Task: estimate the HSE06 result for Ba2Ge2AsP3 in C2 (uniaxial strain ε = -1.6% along [001]).
Answer: calculated E_gap 1.08 eV

Q: What does HSE06 give for IrAl8 in I4/mmm (P = 10 GPa)?
A: The calculated E_gap is 0.00 eV.

Task: estimate the PBEsol result for Cs2YScSe4 in P-3m1 (+3.6% (11-20) biaxial strain, out-of-plane dimension fixed).
Answer: calculated E_gap 1.42 eV

Q: What does mBJ give for Pb6SiO8 in F-43m?
A: The calculated E_gap is 3.25 eV.

Task: estimate the vdW-DF-C09 result for Ta5Mn4Ni in P4/mmm ((001) plane strained biaxially by +2%).
Answer: calculated E_gap 0.00 eV

Task: estimate the optB86b-vdW result for Cu2ZnTiS2Se2 in Fmm2.
Answer: calculated E_gap 0.40 eV

Q: What does DD-RSH-CAM give for Na2SnBr4 in Cmmm?
A: The calculated E_gap is 4.32 eV.

Q: What does r2SCAN give for Sr2CuAuO4 in C2/m?
A: The calculated E_gap is 1.31 eV.

Q: What does HSE06 give for RuCo2NiSi2 in P3m1?
A: The calculated E_gap is 0.00 eV.

Task: estimate the rev-vdW-DF2 result for 3R-molybdenum diselenide in R3m (uniaxial ε_[0001] = +2%, ε_⊥ = 0).
Answer: calculated E_gap 0.91 eV
When MoSe2 (R3m) is measured, the optical gap is 1.54 eV (nanostructure, 1 layer, photoluminescence).

Q: What does WC give for Pt7Al in Fm-3m (at 6 GPa)?
A: The calculated E_gap is 0.00 eV.

Q: What does mBEEF give for GdCuSi in P6_3/mmc?
A: The calculated E_gap is 0.00 eV.

Q: What does PBEsol give for La2NiPdZn in Imm2?
A: The calculated E_gap is 0.00 eV.

Task: estimate the HSE06 result for Rb2Ag2HfS4 in C222.
Answer: calculated E_gap 2.87 eV

Q: What does SCAN0 give for strontium nickelate in P6_3mc ((11-20) plane strained biaxially by -0.75%)?
A: The calculated E_gap is 4.09 eV.

Q: What does HSE06 give for Cd2SeTe in P3m1 (+1.5% shear strain between [0001] and [11-20])?
A: The calculated E_gap is 1.04 eV.